When ilmenite-type zinc metastannate is calculated with LDA, the density is 6.938 g/cc, the mean nearest-neighbour (NN) spacing is 2.011 Å, the unit-cell parameter a is 5.269 Å, the unit-cell edge length c is 13.86 Å and the mean distance d_avg of the 6 nearest atoms from the Zn site is 2.128 Å. In the lab, ZnSnO3 (R-3) shows a = 5.284, c = 14.091 Å (powder, X-ray diffraction).
When Ta6AlSnC4 in P-6m2 is calculated with r2SCAN, the density is 13.01 g/cc, the mean nearest-neighbour (NN) spacing is 2.314 Å, the unit-cell parameter a is 3.124 Å, the unit-cell edge length c is 19.34 Å and the mean distance d_avg of the 6 nearest atoms from the Sn site is 2.985 Å.
When SnGeSe2 in R-3m is calculated with PBE, the density is 5.785 g/cc, the mean nearest-neighbour (NN) spacing is 2.893 Å, the unit-cell parameter a is 4.133 Å, the unit-cell edge length c is 20.33 Å and the mean distance d_avg of the 6 nearest atoms from the Se site is 2.928 Å.
When potassium germanium iodide in R3m is calculated with r2SCAN, the density is 3.723 g/cc, the mean nearest-neighbour (NN) spacing is 2.939 Å, the unit-cell parameter a is 8.275 Å, the unit-cell edge length c is 11.11 Å and the mean distance d_avg of the 3 nearest atoms from the K site is 3.712 Å.